Calculated properties

According to rev-vdW-DF2, B1 N1 [P-6m2] has a volume of 8.8 Å³ per atom. As measured, B1 N1 (F-43m) has a volume of 5.91 Å³/atom (diffraction).
According to PW91, a (100) film of WMoSi4 (about 8 Å thick ({001} on the underlying tetragonal axes), with Al for the outermost Si) has a work function of 3.20 eV.
According to DFT-LDA, a neutral Te vacancy (site 4 of 6) in BiSb3Te6 [P1] (30-atom cell, from the pure elements) (remark: doubtful: it includes the strain energy of another functional's geometry) has a formation energy of 1.53 eV.
According to GGA-PBEsol, the (010) surface of C1 N1 Y1 [C2/m] (9.3 Å thin film) (remark: doubtful: the gap is so narrow that the bands may be crossed or inverted) has a calculated band gap of 0.14 eV.